We ran PET-OMat-S+D3(BJ) (machine-learned potential) on rhombohedral cadmium(II) iodide (CdI2) (R-3m, #166) and found that its V/N is 36 Å^3/atom. Experiment gives CdI2 (P3m1) a volume of 35.48 Å³/atom (diffraction).

When trigonal ordered Sn0.25Si0.75 (P-3m1, #164) ((10-10) in-plane biaxial strain of -1.5%) is calculated with GFN1-xTB (tight binding) (remark: without LO-TO splitting), the highest-frequency Γ mode without LO–TO splitting is 476 cm^-1.

We ran MACE-MPA-0 (machine-learned potential) on ZrNi3GeSi3 (Pm) and found that its VRH shear modulus G is 43.98 GPa, its isotropic Young's modulus in the Voigt–Reuss–Hill (VRH) scheme is 119.4 GPa, its Poisson's ratio ν_H in the Hill approximation is 0.357, its longitudinal sound speed in the polycrystalline material is 5.663 km s⁻¹, its isotropic aggregate V_S is 2.670 km s⁻¹ and its Debye characteristic temperature from elastic data is 368.8 K.

When orthorhombic tin monoselenide (SnSe) (Cmcm, #63) (-0.5% strain applied along the [100] axis) is calculated with vdW-DF-C09, the V/N is 26 Å^3/atom. Experiment gives unstrained SnSe (Fm-3m) a volume of 27.27 Å³/atom (diffraction).

We ran DFT-PBEsol on trigonal ordered Hg0.5Zn0.5Te (P3m1, #156) and found that its heat of formation is -0.2 eV per atom.

We ran PET-MAD-S 1.6+D3(BJ) (machine-learned potential) on trigonal ZrSnS3Se (P3m1, #156) ((0001) in-plane biaxial strain of -0.75%) and found that its strain energy is 1.317 meV per atom and its direction-averaged in-plane stress σ_ip (positive for tension) is -1.177 GPa.

We ran DFT-PBEsol on orthorhombic CsGeI2Br (Pmmm, #47) (-1% strain applied along the [100] axis) and found that its V/N is 37 Å^3/atom.

When NaBiSe2 (R-3m) (on the lattice of AgBiSe2) is calculated with PBE0@PBE, the calculated minimum direct energy gap is 2.020 eV.

When hexagonal InScO3 (P63/mmc, #194) is calculated with PBEsol0, the calculated minimum direct energy gap is 4.568 eV.

When Ti2Pt2SiGe (P-4m2) is calculated with DFT-PBEsol, the cell length a is 4.156 angstrom, the c is 5.885 angstrom, the density is 9.584 g/cm³, the average distance from each atom to its closest neighbor is 2.538 angstrom, the d_min(Pt–first shell) is 2.522 angstrom and the longest Pt–neighbour distance in the first coordination sphere is 2.570 angstrom.

We ran HSEsol on monoclinic In2GeSiO7 (Cm, #8) and found that its calculated minimum direct energy gap is 4.294 eV.

When BiAlO3 (R3m) is calculated with DFT-r2SCAN (remark: doubtful: it includes the strain energy of another functional's geometry), the heat of formation is -1.6 eV per atom.